| compound | space group | system | lab value | method | result |
|---|---|---|---|---|---|
| PdNi3Si4 | Pm | +1% biaxial strain in the (100) plane | - | DFT-PBE | cell parameter a 5.250 Å; b-axis length 3.404 Å; unit cell dimension c 5.853 Å; calculated density 6.267 g/cm3; average nearest-neighbour interatomic distance 2.328 Å; min. Si–1NN distance 2.263 Å |
| monoclinic MgSnO2 (magnesium tin oxide) | Pm | under an applied pressure of 7.5 GPa | - | PBE+D3(BJ) | cell parameter a 4.696 Å; b-axis length 3.321 Å; unit cell dimension c 10.71 Å; calculated density 5.239 g/cm3; average nearest-neighbour interatomic distance 2.012 Å; min. O–1NN distance 1.952 Å |
| VSi | Amm2 | -0.5% uniaxial strain along [001] | - | DFT-PBE | cell parameter a 3.883 Å; b-axis length 2.999 Å; unit cell dimension c 4.528 Å; calculated density 4.977 g/cm3; average nearest-neighbour interatomic distance 2.530 Å; min. Si–1NN distance 2.530 Å |
| orthorhombic NbMo intermetallic | Cmmm | - | - | DFT-PBE | cell parameter a 3.229 Å; b-axis length 4.598 Å; unit cell dimension c 4.527 Å; calculated density 9.331 g/cm3; average nearest-neighbour interatomic distance 2.780 Å |
| Ni3TeO6 | R3 | - | a = 5.106, c = 13.762 Å (295 K, X-ray powder diffraction) | DFT-PBEsol | cell parameter a 5.069 Å; unit cell dimension c 13.74 Å; calculated density 6.512 g/cm3; average nearest-neighbour interatomic distance 1.987 Å |
| CsCuTiN2 | P-4m2 | - | - | DFT-PBEsol | cell parameter a 3.589 Å; unit cell dimension c 6.723 Å; calculated density 5.223 g/cm3; average nearest-neighbour interatomic distance 2.218 Å |
| t-ZrO2 | - | biaxially strained by -2.4% in the (110) plane | unstrained ZrO2 (P42/nmc): a = 3.599, c = 5.159 Å (powder X-ray diffraction); unstrained ZrO2 (tetragonal, P42/nmc): density = 6.1 g/cm³ (high-temperature form) | DFT-PBE | cell parameter a 3.598 Å; unit cell dimension c 5.154 Å; calculated density 6.139 g/cm3; average nearest-neighbour interatomic distance 2.079 Å; min. O–1NN distance 2.079 Å; maximum first-shell bond length around oxygen 2.079 Å |
| orthorhombic ordered Hf0.5Zr0.25Ti0.25N | Pmm2 | - | - | DFT-PBE | cell parameter a 3.185 Å; b-axis length 4.493 Å; unit cell dimension c 6.354 Å; calculated density 10.09 g/cm3; average nearest-neighbour interatomic distance 2.226 Å |
| hexagonal HfWN2 (hafnium tungsten nitride) | P-6 | - | - | DFT-PBE | cell parameter a 5.253 Å; unit cell dimension c 5.856 Å; calculated density 13.89 g/cm3; average nearest-neighbour interatomic distance 2.101 Å; min. N–1NN distance 2.017 Å; maximum first-shell bond length around nitrogen 2.226 Å |
| trigonal CdSnN2 (cadmium tin nitride) | P3m1 | under an applied pressure of 3 GPa | - | DFT-PBE | cell parameter a 3.531 Å; unit cell dimension c 5.918 Å; calculated density 6.735 g/cm3; average nearest-neighbour interatomic distance 2.096 Å |
| Ga3AlN4 | Cm | +2.4% uniaxial strain along [001] | - | DFT-PBEsol | cell parameter a 11.68 Å; b-axis length 3.142 Å; unit cell dimension c 5.608 Å; calculated density 5.379 g/cm3; average nearest-neighbour interatomic distance 1.928 Å; min. N–1NN distance 1.907 Å |
| orthorhombic ThPd intermetallic | Pnma | biaxially strained by +1.5% in the (001) plane | ThPd (Pnma): a = 7.249, b = 4.571, c = 5.856 Å (diffraction, on the paper's own axes) | DFT (r2SCAN) | cell parameter a 7.417 Å; b-axis length 4.643 Å; unit cell dimension c 5.712 Å; calculated density 11.43 g/cm3; average nearest-neighbour interatomic distance 2.966 Å; min. Th–1NN distance 2.975 Å |
| monoclinic ordered Mg0.5Zn0.5O | C2/m | under an applied pressure of 2.5 GPa | - | DFT (r2SCAN) | cell parameter a 9.898 Å; b-axis length 2.985 Å; unit cell dimension c 5.159 Å; calculated density 5.385 g/cm3; average nearest-neighbour interatomic distance 2.099 Å; min. Zn–1NN distance 2.115 Å |
| tetragonal NaAg2SbS4 | I-42m | - | - | DFT-PBE | cell parameter a 6.231 Å; unit cell dimension c 10.72 Å; calculated density 3.901 g/cm3; average nearest-neighbour interatomic distance 2.489 Å; min. Ag–1NN distance 2.566 Å; maximum first-shell bond length around silver 2.566 Å |
| rhombohedral Cd2TiSnO6 (cadmium titanium tin oxide) | R3 | - | - | DFT-PBEsol | cell parameter a 5.380 Å; unit cell dimension c 14.88 Å; calculated density 6.508 g/cm3; average nearest-neighbour interatomic distance 2.025 Å |
| rhombohedral SrTi2HfO6 (strontium titanium hafnium oxide) | R32 | - | - | DFT-PBE | cell parameter a 5.593 Å; unit cell dimension c 13.23 Å; calculated density 6.362 g/cm3; average nearest-neighbour interatomic distance 2.025 Å |